First-principles data

Crystal & Space group & Case & Functional & Remark & Result & measured \\
\hline
HfTaSi2 & P2_1/m, no. 11 & - & r²SCAN & - & cell volume per atom 15.9 Å^3/atom & - \\
ordered Cd0.25Zn0.75S & I-42m, no. 121 & P dopant on a S site & r2SCAN, against HSE06's band edges & - & dopant acceptor ionization energy E_A − E_V 1.12 eV; depth of the deepest CTL from the closest band edge 1.12 eV & - \\
TiW4C5 & P6_3/mmc, no. 194 & compare: mixture & RPBE & - & RPBE equilibrium volume 10.51 Å^3/atom; E_form (GGA-RPBE) -0.253 eV per atom & - \\
Ni2Pt & P2/m, no. 10 & (001) surface, slab: large & RPBE & - & RPBE adsorption energy of H -0.18 eV; RPBE adsorption energy of O 1.17 eV; ΔE_H* − ΔE_O* (RPBE) -1.35 eV & - \\
Ni10Pd6B & Im-3m & (110) surface & r²SCAN & - & work function Φ 4.66 eV & - \\
CeZr6Sn16TcO48 & P-31m & - & r²SCAN & the magnetic order is undecided & magnetization M 0.04 μB/atom & - \\
VNi4Pt6Au3 & P4/mmm, no. 123 & - & r²SCAN & - & bulk modulus B_0 212 GPa & - \\
Zn2Mo3O8 & P63mc & - & HSE & - & theoretical electronic band gap 2.93 eV & band gap 1.75 eV (polar hexagonal A2Mo3O8 (kamiokite type), single crystal, optical transmittance) \\
ZnBeScAlO5 & Pc, no. 7 & - & r²SCAN & - & bulk modulus B_0 191 GPa & - \\
TiV9O25 & P1, no. 1 & - & r2SCAN+U & - & magnetization M 0.00 μB/atom & - \\
Tl2Ga2Se3S & Fmm2 & - & r²SCAN & - & ρ 6.51 g/cm³; energy above the lowest-energy combination of other phases 22 meV atom⁻¹; atomisation energy per atom 3.24 eV per atom & - \\
KMoReO7 & Cmc2_1, no. 36 & - & r2SCAN+U+rVV10 & - & bulk modulus B_0 29 GPa & - \\